Computed values

As measured, unstrained AlAsO4 (P3121) has a volume of 13.61 Å³/atom (173 K, diffraction). When AlAsO4 (I-4) (under biaxial strain of +0.8% in the (001) plane) is calculated with GGA-PBEsol, the atomic volume is 17 A^3/atom. When C3SiSn (R3m) is calculated with LDA, the a is 3.190 angstrom, the c is 39.17 angstrom, the volumetric mass density is 5.277 g cm⁻³, the mean distance to the closest neighbouring atom is 1.848 angstrom, the shortest center-to-vertex distance in the Si coordination polyhedron is 1.829 angstrom and the largest Si–ligand distance in the first coordination shell is 1.950 angstrom.